Simulation summary

DFT (PBEsol) run on PtGe (space group P4/nmm, tetragonal) finished: volume per atom = 15.7 A^3/atom [measured: PtGe (Pnma): volume = 16.08 Å³/atom (diffraction)]
HSE06 hybrid DFT run on Nb5Ag (space group P4/mmm), on the lattice of Nb5Cu finished: electronic density of states near the Fermi level (within about 0.2 eV) = 0.735 states/eV per atom